{"formula": "reidite (zirconium orthosilicate)", "case": "-0.75% biaxial strain in the (110) plane", "measured": "unstrained ZrSiO4 (I41/a): volume = 9.81 Å³/atom (diffraction)", "xc": "DFT (PBEsol)", "cell volume per atom [Å3/atom]": 10}
{"formula": "WMnSr2O6", "sg": "P2_1/c", "case": "+0.8% biaxial strain in the (100) plane", "xc": "PBEsol0", "remark": "not the ground state", "magnetic moment [μ_B/atom]": 0.5}